First-principles data

r2SCAN+rVV10 predicts that C3N (R-3m) has a crystallographic density D_x of 2.52 g/cc, an E_compound − E_competing phases of 223 meV atom⁻¹ and a crystal binding energy relative to isolated atoms of 6.77 eV/atom.
r2SCAN+D4 gives I7TaTeTi (P2) a net spin moment of 0.00 μB per atom.
HSE06 predicts that TlSnSbSe3 (P63) has a calculated band gap of 0.79 eV.
r2SCAN+rVV10 predicts that CsMn2Zn2As3 (P4mm) has a cell volume per atom of 22.9 Å³/atom.
the RPA on formation and cohesion (on PBEsol's orbitals) predicts that AgGaTe2 (I-42d) has a formation energy from exact exchange plus RPA correlation (EXX+RPA) of -0.32 eV/atom and a RPA cohesive energy of 2.73 eV/atom. When it is measured, the formation enthalpy is -119.6 kJ/mol, or -0.3099 eV/atom (298 K, EMF) and the cohesive energy is 2.81 eV per atom (heat of atomization).
r2SCAN gives BaBiCsO4 (I4mm) a net spin moment of 0.00 μB per atom.
r2SCAN+rVV10 gives Zn2(OH)4·5H2O (C2) a calculated band gap of 3.96 eV.
r2SCAN gives Fe3S4Tl2 (Ibam) a cell volume per atom of 21.7 Å³/atom. Experimentally, Fe3S4Tl2 (Ibam) has a volume of 21.13 Å³/atom (diffraction).
r2SCAN+rVV10 gives CsO6OsTe (Imma) a net spin moment of 0.00 μB per atom.
r2SCAN gives Cu2Te2Zr7 (Imm2) an E_f of -0.44 eV/atom.
HSE06 gives Cl4HgRb2 (Ama2) a calculated band gap of 4.34 eV.
r2SCAN predicts that KCl2 (C2/m) has an E_f of -1.54 eV/atom.